Calculated properties

* ordered CdSe0.5Te0.5 in P-4m2, tetragonal: DFT-PBEsol volume 31 Å³ per atom
* ordered Ti0.5Hf0.5SeTe in Pm, monoclinic: r2SCAN+rVV10 volume 26 Å³ per atom
* ordered Mg0.125Zn0.875O in Pm, monoclinic, +0.8% biaxial strain in the (010) plane: DFT-PBE volume 12 Å³ per atom
* alpha-elemental boron in R-3m, rhombohedral: CHGNet 0.3.0 (machine-learned potential) volume 7 Å³ per atom [expt.: volume = 7.32 Å³/atom (diffraction)]
* ordered In0.5Ga0.5P0.5As0.5 in R3m, rhombohedral, +3.6% biaxial strain in the (0001) plane: DFT-r2SCAN volume 26 Å³ per atom
* Mo4Nb2WNi in P4/mmm, tetragonal, +0.5% biaxial strain in the (001) plane: PET-MAD-S 1.6 (machine-learned potential) volume 16 Å³ per atom
* ordered WReS1.5Se2.5 in P3m1, trigonal: optB88-vdW volume 20 Å³ per atom
* Rh2Ru3Gd2B4 in Pbam, orthorhombic: PBE+U volume 13 Å³ per atom
* rock-salt CaS in Fm-3m, +1.5% biaxial strain in the (001) plane: PET-MAD-S 1.6 (machine-learned potential) volume 24 Å³ per atom [expt.: unstrained CaS (Fm-3m): volume = 23.03 Å³/atom (diffraction)]
* B3NPAs in P3m1, trigonal: RPBE volume 11 Å³ per atom
* CoIr2 in P-3m1, +3% biaxial strain in the (0001) plane: DFT-PBEsol volume 14 Å³ per atom
* Ti2TaC3 in P-6m2, hexagonal: DFT-PBE volume 12 Å³ per atom
* Al4Ni2CoCu in Pmmm, orthorhombic, +2% uniaxial strain along [010]: PET-OMat-S (machine-learned potential) volume 12 Å³ per atom
* VTaCN in P31m, trigonal, +0.75% uniaxial strain along [11-20]: DFT-r2SCAN volume 10 Å³ per atom
* Ga2AlPAs2 in P3m1, -0.5% biaxial strain in the (0001) plane: DFT-PBE volume 23 Å³ per atom
* VNb2HfC4 in R3m, rhombohedral, -0.5% biaxial strain in the (0001) plane: MACE-MPA-0 (machine-learned potential) volume 11 Å³ per atom
* FeAg2F5 in I4_1/amd, tetragonal: PBE+U volume 19 Å³ per atom
* Ta3WSTe7 in Pm, monoclinic: r2SCAN+rVV10 volume 26 Å³ per atom
* half-Heusler lithium zinc arsenide in F-43m, cubic: PBE+D3(BJ) volume 17 Å³ per atom
* orthorhombic SnWO4, +1.2% biaxial strain in the (010) plane: DFT-r2SCAN volume 14 Å³ per atom [expt.: unstrained SnWO4 (Pnna): volume = 13.65 Å³/atom (diffraction)]
* Fe5Co4Pt in P4/mmm: EAM (force field) (remark: doubtful: it relaxed to a cell whose proportions differ from the given one's by over 8%) volume 11 Å³ per atom
* ordered Mg0.75Zn0.25S in P4/mmm, tetragonal, at 6 GPa: PET-OMat-S (machine-learned potential) volume 16 Å³ per atom
* Nb2TaN3 in P2/m, monoclinic: DFT-r2SCAN volume 11 Å³ per atom
* elemental sulfur in P3_221, trigonal: MACE-MPA-0+D3(BJ) (machine-learned potential) volume 26 Å³ per atom [expt.: S (Fddd): volume = 25.76 Å³/atom (298 K, diffraction)]